DFT results

Compound  Symmetry  Case  Theory  Calculated energy gap [eV]  experiment
CuPt-ordered InAlP2  -  at a pressure of 1.5 GPa  evGW0@r²SCAN  2.11  Al0.5In0.5P (alloy, F-43m): smallest direct gap = 2.69 eV (film, 5 K)
Co2ZrGe2  I4/mmm  -  AM05  0.00  -